Simulation summary

* V8GaC4 (P6_3/mmc): r2SCAN meta-GGA density 6.07 g/cm³, energy above competing phases 5 meV/atom, cohesive energy 6.01 eV/atom, states at Fermi level 0.39 per eV per atom
* Sb3Te2S2(40-1) surface (C2/m): r²SCAN+rVV10 surface energy 0.2 J/m²
* WC-type VN: RPBE adsorption energy of H by RPBE -0.79 eV, adsorption energy of N by RPBE -0.59 eV, adsorption energy of H less that of N by RPBE -0.20 eV
* NiGa2Se4 (P-3m1): r2SCAN meta-GGA shear modulus 18 GPa, Young's modulus 44 GPa
* TbCu2Ga3 (P6/mmm): r2SCAN meta-GGA shear modulus 61 GPa, Young's modulus 154 GPa
* Zn2Si2SbAs3 (C2), gap: G0W0, wavelength: 589, thickness: 500: an independent-particle absorption spectrum with spin-orbit coupling (r²SCAN, with G0W0's shift) calculated height of the onset of absorption above the band gap with spin-orbit coupling 0.23 eV, refractive index at 589 nm with spin-orbit coupling 3.93, birefringence at 589 nm with spin-orbit coupling 0.204
* B2 NiGa (Pm-3m): DFT (PBEsol) formation energy -0.4 eV per atom; vs experimental value: formation enthalpy -89.7 kJ/mol (give or take 0.02, by high-temperature direct synthesis calorimetry)
* Gd3CuO6 (P-1): r²SCAN+U density 7.84 g/cm³, energy above competing phases 27 meV/atom
* Cu2ZrTe3 (C2/m): r²SCAN+rVV10 bulk modulus 49 GPa
* LaAgOSe(102) surface (P4/nmm): r2SCAN meta-GGA ionization energy 4.2 eV
* Ta8ON11 (Pm), no spin: r2SCAN meta-GGA calculated band gap 0.0 eV
* La3Pd4(3-2-12) surface (R-3): r2SCAN meta-GGA work function 3.0 eV
* Ni2TiO4(100) surface (Fd-3m): r²SCAN+U (remark: may be polar) surface energy 2.2 J/m²
* ZrSiS (P4/nmm): r2SCAN meta-GGA mean linear thermal expansion at 300 K in the full quasi-harmonic approximation by r2SCAN 8.8 10⁻⁶/K, share of the positive part of the expansion at 300 K that modes with a negative Grüneisen parameter cancel, by r2SCAN 0.00 %, lowest thermal expansion in any direction at 300 K by r2SCAN 7.6 10⁻⁶/K, highest thermal expansion in any direction at 300 K by r2SCAN 10.1 10⁻⁶/K
* BaZnS2 (Pnma): r2SCAN meta-GGA volume 25 Å³ per atom
* ZnMnF6 (Fm-3m): HSE06 hybrid DFT calculated band gap 4.8 eV
* Pt2Ga2Al (P-3m1): r2SCAN meta-GGA formation energy -0.8 eV per atom
* Mn6Co5Al (Cmmm): r2SCAN meta-GGA energy of the cheapest swap of two unlike atoms -0.73 eV
* LaTiSbO6 (P312): r2SCAN meta-GGA calculated band gap 3.5 eV
* ScAu4 (P2_1/m), spin-restricted: r2SCAN meta-GGA formation energy -0.6 eV per atom; vs experimental value: ScAu4 (I4/m): formation enthalpy -286.5 kJ/mol (high-temperature direct synthesis calorimetry)
* ZnTiNb2O8 (C2/c): HSE06 hybrid DFT magnetic moment 0.0 μB per atom
* In3GaO6 (R-3): r²SCAN+rVV10 volume 12 Å³ per atom
* La4ReSi5O18 (P1): r2SCAN meta-GGA bulk modulus 71 GPa
* CsNaSe (P4/nmm): r2SCAN meta-GGA bulk modulus 20 GPa
* ScCu4Al(041) surface (Cmmm): r2SCAN meta-GGA surface energy 1.7 J/m²
* Cs16MgHg7I8Br24 (Cm): HSEsol calculated band gap with spin-orbit coupling 3.41 eV, density 4.51 g/cm³, energy above competing phases 11 meV/atom
* Ni2Mn3O8 (C2/m): r²SCAN+U density 5.26 g/cm³, energy above competing phases 29 meV/atom
* Sn16O31Se(110) surface (Fmm2): r2SCAN meta-GGA surface energy 1.5 J/m²
* ScZr2Sb(101) surface (P4_2/mmc): r²SCAN+rVV10 surface energy 1.4 J/m²
* D019 Ti3In(30-31) surface: r2SCAN meta-GGA work function 4.2 eV
* 6H-Ba3SrTa2O9: HSE06 hybrid DFT formation energy -3.1 eV per atom
* Fe2CoAl4(110) surface (I4/mmm): r2SCAN meta-GGA (remark: on the CoAl2 side of (110), with the saddle 0.12 eV below the gas) barrier to splitting gaseous NH3 in r2SCAN 0.00 eV